Calculated properties

GGA-PBE run on B12 Pa1 [#225] finished: theoretical band gap = 0.00 eV
HSE run on Br2 Nb1 S2 [#12] finished: theoretical band gap = 2.34 eV
PBE0 run on elpasolite K2NaInF6 finished: theoretical band gap = 8.42 eV
HSE run on BaPoTeO6 [P-6c2] finished: theoretical band gap = 4.03 eV
DD-r²SCANH with spin-orbit coupling run on Ag1 Cl6 Cs2 I1 [#139] finished: theoretical band gap = 1.26 eV
DD-r²SCANH with spin-orbit coupling run on cubic ZnSe finished: theoretical band gap = 2.68 eV; vs experiment: band gap 2.71 eV (direct)
r²SCAN+rVV10 run on F1 Si1 [#164] finished: theoretical band gap = 0.53 eV
HSE run on As3 Cd4 Cs1 [#166] finished: theoretical band gap = 0.08 eV
r²SCAN+rVV10 run on La1 Na1 O6 Tc2 [#31] finished: theoretical band gap = 1.35 eV
DD-r²SCANH with spin-orbit coupling run on Pb3Be3(TeO6)(PO4)2 [P321] finished: theoretical band gap = 5.25 eV
GGA-PBE run on As2 Eu1 Mg2 [#164] finished: theoretical band gap = 0.00 eV
r²SCAN+rVV10 run on Cl2 O4 U1 Zr1 [#38] finished: theoretical band gap = 0.68 eV
r²SCAN+rVV10 run on Hf2 O6 Pb1 Sr1 [#146] finished: theoretical band gap = 3.74 eV
GGA-PBE run on D1a MoNi4 finished: theoretical band gap = 0.00 eV; vs experiment: band gap 0 eV (metallic, no gap)
GW (G₀W₀@r²SCAN) run on Lu4O5S [C2/c] finished: theoretical band gap = 5.70 eV
r²SCAN+rVV10 run on I7 In1 Pt1 [#2], ISPIN = 1 finished: theoretical band gap = 0.99 eV
GGA-PBE run on KClO4 [I41/a], no spin finished: theoretical band gap = 5.33 eV; vs experiment: KClO4 (Pnma): band gap 6.0 eV (approximate value)
r²SCAN+U run on O6 Th1 V2 [#65] finished: theoretical band gap = 0.00 eV
r²SCAN run on Ba1 Cu2 O4 [#65] finished: theoretical band gap = 1.02 eV
HSE run on Ag1 Al1 Be2 Te4 [#82] finished: theoretical band gap = 2.32 eV
r²SCAN+U run on Cl6 Ti1 V1 [#146] finished: theoretical band gap = 0.66 eV
HSE run on LiYCoH5 [P4/nmm] finished: theoretical band gap = 1.36 eV
HSE run on F2 Gd3 O4 Rb1 [#11] finished: theoretical band gap = 4.89 eV
HSE run on Ac1 F7 Hf1 [#146] finished: theoretical band gap = 9.62 eV
r²SCAN run on Ba2 Lu1 O6 Ta1 [#14] finished: theoretical band gap = 3.07 eV
HSE run on Cd1 Sb1 Te3 Tl1 [#9] finished: theoretical band gap = 1.11 eV
r²SCAN run on Os3Al2Ge3 [P-4n2] finished: theoretical band gap = 1.16 eV
GGA-PBEsol run on Li3BaMg [Cm] finished: theoretical band gap = 0.00 eV
HSE run on rorisite (CaClF) [#129] finished: theoretical band gap = 7.27 eV
HSEsol run on Al2 Cd1 Li2 Te5 [#8] finished: theoretical band gap = 2.03 eV
r²SCAN run on As1 Co1 V1 [#216] finished: theoretical band gap = 0.00 eV
r²SCAN+U run on Ag3 Cl8 Ni1 [#148] finished: theoretical band gap = 0.45 eV